DFT results

D0a Ni₃Nb by PET-OMat-S (machine-learned potential) => formation enthalpy -0.29 eV per atom; vs measured: formation enthalpy = -130 kJ/mol (give or take 0.049, by calorimetry)